DFT results

DFT (PBEsol) gives AlN (at 10 GPa) a volume of 10.0 Å³/atom. Measurements on AlN (P63mc) at ambient pressure find a volume of 10.43 Å³/atom (diffraction). PBE+D3(BJ) gives ZnSe (at 1.5 GPa) a hole mass (harmonic mean over directions) of 0.233 m_e. Measurements on ZnSe (zincblende, F-43m) at ambient pressure find a hole mass of 0.6 m_e (300 K).